DFT results

* fcc Ir (Fm-3m, No. 225), at 8 GPa: MEAM (force field) volume per atom 13.9 Å³ per atom [experimental value: Ir (Fm-3m) at ambient pressure: volume = 14.15 Å³/atom (diffraction)]
* Mo2VReS8 (Pmm2), +3% biaxial strain in the (010) plane: PBE+D3(BJ) unit cell dimension a 3.241 angstrom, unit cell dimension b 11.57 angstrom, unit cell dimension c 5.605 angstrom, crystallographic density Dx 5.415 g/cm^3, mean nearest-neighbour (NN) spacing 2.385 angstrom, shortest center-to-vertex distance in the S coordination polyhedron 2.362 angstrom
* trigonal MoN4W2Zr (P3m1, No. 156): PET-OMAD-S (machine-learned potential) (remark: without LO-TO splitting) highest phonon wavenumber at q = 0 (without LO–TO splitting) 930 cm⁻¹
* hexagonal C3TaTi2 (P-6m2, No. 187): SevenNet-l3i5 (machine-learned potential) formation energy per atom -0.65 eV atom⁻¹
* NaAgH2O2 (Pma2), +2.4% biaxial strain in the (010) plane, other dimensions held: vdW-DF-cx (remark: doubtful) reciprocal of the direction-averaged inverse hole effective mass 2.437 m0
* orthorhombic AlGaInN3 (Imm2, No. 44): PBEsol+D3(BJ) theoretical minimum vertical band gap 1.187 eV
* rutile HfO2: DFT (PBEsol) crystallographic density Dx 9.446 g/cm^3, mean nearest-neighbour (NN) spacing 2.076 angstrom, unit cell dimension a 4.809 angstrom, unit cell dimension c 3.200 angstrom, ⟨dNN⟩ (Hf site, 6-fold coordination) 2.077 angstrom [experimental value: HfO2 (phase not stated): density = 10.108 g/cm³ (X-ray diffraction)]
* monoclinic O10Ti2Zr3 (C2/m, No. 12): MACE-MPA-0 (machine-learned potential) formation energy per atom -3.24 eV atom⁻¹